According to RPBE, a sheet of MoWS4 has an E_vac − E_VBM of 5.71 eV.
At the r2SCAN level, Pb3HgNbP4 (P-43m) (pressurized to 8 GPa) shows a volume of 25.6 Å3/atom.
According to rigid-ion Morse (force field), ordered Sn0.5Ge0.5O2 (Pmn21) (+2.25% shear deformation between [001] and [100]) has an E_strain of 1.977 meV/atom and a shear stress τ of 2.643 GPa.
At the RPBE level, YSc4GaN6 (Cmmm) (ε_biax = +1.6% in the (010) plane) shows a calculated min. direct gap of 0.467 eV.
At the r2SCAN level, ScLuO3 (R-3c) shows an orientationally averaged effective hole mass (harmonic average) of 0.875 mₑ.
At the PBE+D3(BJ) level, ordered Hf0.5Zr0.5O2 (P-3m1) shows a volume of 14.0 Å3/atom.
At the PET-OMat-S (machine-learned potential) level, orthorhombic LaScO3 (Pnma) ([001] axis strained uniaxially by +1.5%) shows a volume of 13.6 Å3/atom. As measured, unstrained LaScO3 (Pnma) has a volume of 13.31 Å³/atom (diffraction).
According to Stillinger-Weber (force field), ordered HgS0.6Se0.4 (R3m) has a C44 of 19.63 GPa.
According to PBE, MgZn3O4 (P3m1) (+2.4% biaxial strain in the (0001) plane) has a volume of 12.6 Å3/atom.
According to r2SCAN, MoN (P63/mmc) ([0001] axis strained uniaxially by +1.6%) (remark: doubtful: the average over energy may be far from the value at the Fermi level itself, and can even change the other way) has an average DOS within approximately ±0.2 eV of the Fermi level of 0.367 states/eV per atom.
At the PET-MAD-S 1.6 (machine-learned potential) level, Na2CdSi (F-43m) shows a lowest zone-centre optic mode frequency (negative when imaginary) of 135.1 1/cm.
At the PBEsol level, gamma-SnF2 (remark: without LO-TO splitting) shows a top zone-centre optical mode of 413 1/cm.